First-principles data

We ran PBE0@PBE on SiO2 (I-4) and found that its calculated direct band gap is 8.213 eV. In the lab, SiO2 (P42/mnm) shows an optical gap of 8.75 eV (single crystal, 290 K, optical absorption threshold).
We ran WC on a film with its surfaces parallel to the (101) planes of Mn2BaP2 (thickness: approx. 7 Å) and found that its vacuum work function is 4.0 eV.
When Janus SnSSe (P3m1) is calculated with DFT (LDA), the me* is 0.30 m_0.
When SnHfO4(1 0 0) surface (P-42_1m) (9.7 Å thick layer) is calculated with MACE-MPA-0 (machine-learned potential), the surface energy σ is 1.1 J m⁻².